Calculated properties

At the PBE+D3(BJ) level, PbSnI6 in R3 (+1.5% shear strain between [1-100] and [0001]) (remark: doubtful: the k-points may have missed a band edge, or a crossing of bands) shows a theoretical E_g of 0.64 eV.

At the optB86b-vdW level, Hf2ZrC3 in I4/mmm shows a mean density of states in a window of roughly ±0.2 eV centred on E_F of 0.137 states/eV per atom.

At the GGA-PBE level, CrTiS₄ in #65 shows an atomic volume of 18.6 Å³ per atom.

At the GGA-PBEsol level, ordered InP₀.₈₇₅As₀.₁₂₅ in #42 (ε_biax = +2% in the (001) plane) shows a lattice parameter along the a axis of 8.521 angstrom, a b lattice parameter of 17.04 angstrom, a lattice parameter c of 11.54 angstrom, a mass per unit volume of 4.797 g/cm³, a mean nearest-neighbor separation of 2.565 angstrom and a distance from indium to the closest atom in its first coordination shell of 2.558 angstrom.

At the AM05 level, Sr2RuSnO6 in P4/mmm shows a mean density of states in a window of roughly ±0.2 eV centred on E_F of 0.395 states/eV per atom.

At the PET-MAD-S 1.6 (machine-learned potential) level, Na2PtO3 in Fddd (-3% biaxial strain in the (001) plane) shows an atomic volume of 10.6 Å³ per atom. In the lab, unstrained Na2PtO3 (Fddd) shows a volume of 11.17 Å³/atom (diffraction).

At the GGA-PBE level, GaAlO₃ in #148 (ε_biax = +1.6% in the (0001) plane) shows a theoretical E_g of 3.46 eV. Experiment gives GaAlO3 (alloy, R-3c) a band gap of 6.45 eV (film, XPS energy-loss onset).

According to GFN1-xTB (tight binding), W₂MoReS₈ in #44 (remark: doubtful: it relaxed to a cell whose proportions differ from the given one's by over 8%; without LO-TO splitting) has a highest phonon wavenumber at q = 0 (without LO–TO splitting) of 439 cm⁻¹.

According to PET-OMat-S (machine-learned potential), cubic lanthanum titanium trioxide has an atomic volume of 12.4 Å³ per atom. When it is measured, the volume is 12.05 Å³/atom (diffraction).

At the GGA-PBE level, NaNiTe₂ in #15 shows a mean density of states in a window of roughly ±0.2 eV centred on E_F of 0.748 states/eV per atom, a degree of spin polarisation around E_F of -13.61 % and a largest atomic spin magnetic moment of 0.171 μ_B.

At the rigid-ion Morse (force field) level, Cu2O in Pn-3m (+2% uniaxial strain along [111]) shows a lowest optical-branch frequency at the BZ center (negative for an imaginary mode) of -29.40 cm⁻¹.

At the GGA-PBE level, Nb3Ir in Pm-3n shows a mean density of states in a window of roughly ±0.2 eV centred on E_F of 0.684 states/eV per atom.

At the LDA level, a 2D sheet of ReMoSe₄ shows a vacuum work function of 4.55 eV.

At the HSE06@PBE level, ordered W₀.₅Mo₀.₅O₃ in #7 shows a theoretical lowest direct bandgap of 3.492 eV.

At the GGA-PBEsol level, ZrTiCrC in P-6m2 shows an atomic volume of 14.1 Å³ per atom.

At the GGA-PBE level, HfNb₃S₈ in #164 shows a theoretical E_g of 0.00 eV.

At the optB86b-vdW level, ordered Mg₀.₇₅Zn₀.₂₅O in #65 shows an atomic volume of 9.5 Å³ per atom.

At the GGA-PBEsol level, ordered Si₀.₅Sn₀.₅ in #8 (ε_[010] = -1%, uniaxial) shows a lattice parameter along the a axis of 14.00 angstrom, a b lattice parameter of 4.153 angstrom, a lattice parameter c of 6.024 angstrom, a mass per unit volume of 4.608 g/cm³, a mean nearest-neighbor separation of 2.480 angstrom and a distance from silicon to the closest atom in its first coordination shell of 2.347 angstrom.

According to GGA-PBE, ordered Ga₀.₂Al₀.₈Sb in #8 (remark: doubtful) has an electron effective mass of 0.06 m0.

According to PW91, Ni₂RuGe in #225 (remark: doubtful) has a degree of spin polarisation around E_F of -12.48 % and a largest atomic spin magnetic moment of 0.227 μ_B.

According to GGA-PBEsol, MgAg2GeTe4 in I-4 (-0.8% biaxial strain in the (001) plane) has a lattice parameter along the a axis of 6.251 angstrom, a lattice parameter c of 12.59 angstrom, a mass per unit volume of 5.557 g/cm³, a mean nearest-neighbor separation of 2.666 angstrom, a distance from germanium to the closest atom in its first coordination shell of 2.618 angstrom and a maximum distance from Ge to its first-shell neighbors of 2.618 angstrom.

At the HSE level, TiGeO₄ in #47 (ε_[100] = -2%, uniaxial) shows a theoretical lowest direct bandgap of 3.081 eV.

At the PBE+SOC level, a 2D sheet of ordered GeS₀.₅Se₀.₅ (under an in-plane biaxial strain of -1%) shows an IP of 4.60 eV.

At the mBJ level, In3P2Sb in F222 shows a theoretical E_g of 0.72 eV.

According to GGA-PBE, ordered Mg₀.₅Zn₀.₅Al₂O₄ in #8 (ε_biax = +0.75% in the (001) plane) has a strain energy per atom of 0.834 meV/atom and a mean in-plane stress σ_∥ (positive = tensile) of 1.928 GPa.

At the HSEsol level, La₂Lu₂N₃F₃ in #6 (ε_biax = -1% in the (001) plane) shows a theoretical E_g of 2.17 eV.

At the GGA-PBEsol level, PtCu₃ in #12 (ε_biax = -2.25% in the (100) plane) shows a mean density of states in a window of roughly ±0.2 eV centred on E_F of 0.386 states/eV per atom, a Fermi velocity averaged over the Fermi surface of 6.401 10⁵ m/s, a strain energy per atom of 15.56 meV/atom and a mean in-plane stress σ_∥ (positive = tensile) of -9.105 GPa.

According to r²SCAN, PbMgSSe in #186 has an electron effective mass of 0.41 m0.

According to MACE-MPA-0 (machine-learned potential), MoRe₂O₉ in #123 has a C44 of 59.34 GPa, a Poisson's ratio (Voigt–Reuss–Hill average) of 0.272, an aggregate compressional wave velocity V_P of 7.621 km/s, a polycrystalline transverse sound velocity of 4.264 km/s and a Debye temperature derived from elastic moduli of 588.5 K.

According to LDA, Li₅AlN₂Te in #123 has a mass per unit volume of 2.791 g/cm³, a mean nearest-neighbor separation of 2.058 angstrom, a lattice parameter along the a axis of 4.191 angstrom, a lattice parameter c of 7.360 angstrom and a ⟨d⟩ from the Al site to its 2 NNs of 1.842 angstrom.

According to MACE-MPA-0 (machine-learned potential), LiLaTi₂O₆ in #121 has a lowest optical-branch frequency at the BZ center (negative for an imaginary mode) of -188.6 cm⁻¹.

According to GGA-PBEsol, HfTaNb₂C₄ in #12 has a distance from niobium to the closest atom in its first coordination shell of 2.217 angstrom and a maximum distance from Nb to its first-shell neighbors of 2.252 angstrom.